Ag2 Ni1 Si1 in I-4m2 was studied in DFT (PBEsol), where its formation energy equals 0.11 eV per atom.

Within DFT-LDA, Al1 As3 Ga1 In2 N1 in Cm is found to have a formation energy of -0.31 eV per atom.

Within DFT (r2SCAN), Cu4 Ti3 in I4/mmm is found to have a formation energy of -0.15 eV per atom. When it is measured, the formation enthalpy is -68 kJ/mol (calorimetry).

Ba1 Cu1 Mg1 in P-6m2 was studied in hybrid DFT (HSE06), where its formation energy equals 0.02 eV per atom.

Within DFT (PBEsol), Ga7P2N3Sb2 in R3m is found to have a formation energy of -0.02 eV per atom.

Be3 Cd3 S2 Se4 in P3m1 was studied in vdW-DF3-opt1, where its formation energy equals -0.68 eV per atom.

Within HSE06+D3(BJ), ordered AgBr1.5Cl0.5 in Pm is found to have a formation energy of -0.35 eV per atom.

Within DFT (PBEsol), Ag3 K2 Na1 Sb2 in R-3m is found to have a formation energy of -0.25 eV per atom.